Formula; Space group; System; observed; Method; Result
potassium gallium oxide (K3GaO3); P63/m, #176; -; -; HSE; net spin moment 0.00 μ_B/atom
iron cobalt silicide (Fe3Co4Si); Im-3m, #229; -; -; r²SCAN; "shear modulus of elasticity 120 GPa; elastic modulus (E) 302 GPa"
Li2Pd5In2; P4/mmm; (201) surface; -; r²SCAN; surface energy per unit area 1.17 J/m^2
TiGe3O8; Cmmm; temperature: 300; -; r²SCAN; c-axis lattice thermal conductivity at 300 K from the Boltzmann transport equation with r2SCAN 29.32 W/mK
monoclinic Ga2S3; Cc; temperature: 300, bands: hse06, carriers: electrons, doping: 19; band gap 3.2 eV; derived from HSE06 and from r2SCAN's bands fitted to HSE06's (with spin-orbit coupling); calculated band gap with SOC 2.95 eV
ferroelectric LiTaO3; -; -; band gap 4.53 eV (powder, diffuse reflectance); HSE; calculated band gap 5.42 eV
Si41C39; P-4, #81; -; -; r²SCAN; heat of formation -0.25 eV atom⁻¹
intermetallic HfTaNb2; Fm-3m, #225; -; -; r²SCAN; V/N 18.9 Å³ per atom
NiZr(BO3)2; R-3, #148; temperature: 300; -; Boltzmann equation in r2SCAN+U; "average frequency-normalised phonon broadening at 300 K from r2SCAN+U Boltzmann transport calculations 1.34 %; relative contribution of phonon coherences to the lattice thermal conductivity at 300 K (BTE, r2SCAN+U) 3.13 %"
intermetallic HfTi4Mo3; R-3m, #166; -; -; r²SCAN; heat of formation -0.07 eV atom⁻¹
TaPo2Te3; Cmcm, #63; (010) slab; -; r2SCAN+rVV10; vacuum work function 4.27 eV
ErTaRu2; Fm-3m; -; -; r²SCAN; B_0 199 GPa
intermetallic CaLa3Rh8; R3m, #160; -; -; r2SCAN, from the optical spectrum; conduction-electron plasma energy 3.73 eV
rutile GeO2; P42/mnm, #136; -; -; a calculation of effective masses (r2SCAN on HSE06's structure, without spin-orbit coupling); "conduction-band density of states effective mass 0.27 mₑ; valence-band DOS effective mass 1.37 mₑ; mean hole effective mass m_h* 1.39 mₑ; smallest vertical gap to the next band up among states near the conduction band edge 4.04 eV; effective electron mass m_n* in the direction of lowest mass 0.24 mₑ; largest principal value of the conduction-band effective mass tensor 0.30 mₑ"
stannite Cu2CdSnSe4; -; -; -; HSE06 with spin-orbit coupling; "signed inversion gap at the HSE06 level (positive if normal, negative if inverted) 0.56 eV; bandgap calculated using HSE06 with SOC 0.56 eV; HSE06 topologically non-trivial gap 0.00 eV"
beryllium palladium selenide (BePdSe2); P42/mmc, #131; (100) slab; -; r²SCAN; surface energy per unit area 0.73 J/m^2